DFT results

Within DFT-PBE, C15 HfNi₂ (remark: doubtful: it includes the strain energy of another functional's geometry) is found to have an enthalpy of formation of -0.47 eV/atom.
PdPtNi₆Si₈ (space group Pm) was studied in MACE-MPA-0 (machine-learned potential), where its compression modulus equals 161 GPa.
TiTa₂NbC₄ (space group Cmmm) ((001)-plane biaxial strain: -1.6%) was studied in MACE-MPA-0 (machine-learned potential), where its ΔE vs. the undeformed cell equals 12.29 meV per atom and its mean in-plane stress (negative in compression) equals -11.51 GPa.
Within LDA (VWN), NbW₂Mo (space group Cmm2) is found to have a density of electronic states g(E) within roughly 0.2 eV on either side of the Fermi level of 0.425 states/eV per atom and an average Fermi velocity of 7.332 10⁵ m/s.
Within DFT (LDA), 1T-TiSe2 (space group P-3m1) is found to have an average volume per atom of 19.8 A^3/atom. Experiment gives TiSe2 (P-3m1) a volume of 21.80 Å³/atom (diffraction).
Within PET-MAD-S 1.6 (machine-learned potential), ordered Sc₀.₇₅In₀.₂₅N (space group C2/m) ((001)-plane biaxial strain: -3%) is found to have a ΔE vs. the undeformed cell of 28.74 meV per atom and a mean in-plane stress (negative in compression) of -14.08 GPa.
ZnTiWO₆ (space group Cm) (+2% axial strain along [100] at fixed cross-section) was studied in DFT (LDA), where its ΔE vs. the undeformed cell equals 2.675 meV per atom and its stress along the uniaxial loading direction (positive for tension) equals 4.142 GPa.
Within DFT-PBEsol, Ru₅Co₃Al₈ (space group Pmmm) is found to have an a-axis lattice constant of 2.930 angstrom, a lattice parameter b of 5.853 angstrom, a c lattice constant of 11.69 angstrom, a crystal density of 7.441 g cm⁻³ and an average nearest-neighbor distance of 2.515 angstrom.